First-principles data

MACE-MPA-0 (machine-learned potential) predicts that TiRuO4 in Pmn21 (-1.5% uniaxial strain along [001]) has an atomic volume of 11 Å³/atom. LDA predicts that monoclinic ZnGeO2 in Cm has an atomic volume of 12 Å³/atom. PET-MAD-S 1.6 (machine-learned potential) predicts that β-tridymite silicon dioxide in P63/mmc ((10-10) in-plane biaxial strain of -0.8%) has an atomic volume of 17 Å³/atom. Experimentally, unstrained SiO2 (P63/mmc) has a volume of 15.23 Å³/atom (diffraction). PBE gives SnGeSi4N8 in Pm an atomic volume of 12 Å³/atom. SevenNet-0 (machine-learned potential) gives monoclinic La2Y3LuO9 in Cm ((100) in-plane biaxial strain of -2%) an atomic volume of 15 Å³/atom. LDA predicts that tetragonal YSc2InN4 in I-4m2 ((001) in-plane biaxial strain of -1%) has an atomic volume of 12 Å³/atom. MACE-MPA-0 (machine-learned potential) predicts that cubic SrTl in Pm-3m ((001) in-plane biaxial strain of +1.2%) has an atomic volume of 35 Å³/atom. Measurements on unstrained SrTl (Pm-3m) find a volume of 32.92 Å³/atom (diffraction). r2SCAN gives monoclinic ordered PbSe0.5Te0.5 in P2/m (P2/m ordering) an atomic volume of 32 Å³/atom. PBEsol predicts that orthorhombic ordered Si0.5Sn0.5 in Ama2 has an atomic volume of 27 Å³/atom. SevenNet-0 (machine-learned potential) predicts that stannite-type copper zinc tin selenide ((001) in-plane biaxial strain of +0.8%) has an atomic volume of 24 Å³/atom. Experiment gives unstrained Cu2ZnSnSe4 (I-42m) a volume of 22.93 Å³/atom (diffraction). MACE-MPA-0 (machine-learned potential) gives trigonal Ti2Co2NiSi4 in P3m1 ((11-20) in-plane biaxial strain of -1.5%) an atomic volume of 14 Å³/atom. r2SCAN+rVV10 gives orthorhombic ordered Hf0.5Zr0.5O2 in Pmmn an atomic volume of 11 Å³/atom. r2SCAN predicts that trigonal ordered GaP0.5As0.5 in P3m1 has an atomic volume of 22 Å³/atom. r2SCAN predicts that tetragonal GeSc2Se2Te2 in I-4m2 (+1.5% [100] uniaxial strain) has an atomic volume of 27 Å³/atom. SevenNet-0 (machine-learned potential) predicts that monoclinic Pd3PtGe2Si2 in Pm (-0.5% [100] uniaxial strain) has an atomic volume of 16 Å³/atom. r2SCAN+rVV10 predicts that trigonal NbReSTe3 in P3m1 has an atomic volume of 24 Å³/atom. SevenNet-0+D3(BJ) (machine-learned potential) gives NaFeO2 in C2/m (+0.5% biaxial strain in the (100) plane) an atomic volume of 11 Å³/atom. As measured, unstrained NaFeO2 (Pna21) has a volume of 13.60 Å³/atom (diffraction). PBE predicts that rhombohedral BeGeSb2 in R3m has an atomic volume of 26 Å³/atom. LDA gives orthorhombic chromium(III) arsenate in Cmcm (remark: not the ground state) an atomic volume of 11 Å³/atom. PET-OMat-S (machine-learned potential) predicts that monoclinic La2Ru3Fe3Si4 in P2/m has an atomic volume of 16 Å³/atom. PET-OMat-S (machine-learned potential) predicts that rhombohedral ScRuFe2O6 in R3 has an atomic volume of 11 Å³/atom. PET-OMAD-S+D3(BJ) (machine-learned potential) gives 3R-WS2 in R3m (at 1 GPa) an atomic volume of 16 Å³/atom. In experiments on WS2 (R3m) at ambient pressure, the volume is 17.74 Å³/atom (diffraction). PBEsol predicts that trigonal HfZrTiN3 in P3m1 has an atomic volume of 11 Å³/atom. CHGNet 0.3.0 (machine-learned potential) predicts that B2 cobalt monoaluminide in Pm-3m ((001) in-plane biaxial strain of -0.5%) has an atomic volume of 12 Å³/atom.